Computed values

1. disilicon dinitride oxide (Cmc2₁), +1% uniaxial strain along [001]: GGA-PBEsol unit-cell edge length a 8.918 Å, lattice constant b 5.516 Å, c-axis length 4.916 Å, calculated density 2.751 g cm⁻³, average nearest-neighbor distance 1.672 Å, minimum first-shell distance around O 1.633 Å; vs measured: Si2N2O (Cmc21): a = 8.871, b = 5.491, c = 4.85 Å (diffraction, on the paper's own axes); unstrained Si2N2O (sinoite, Cmc21): density = 2.84 g/cm³ (calculated from X-ray cell)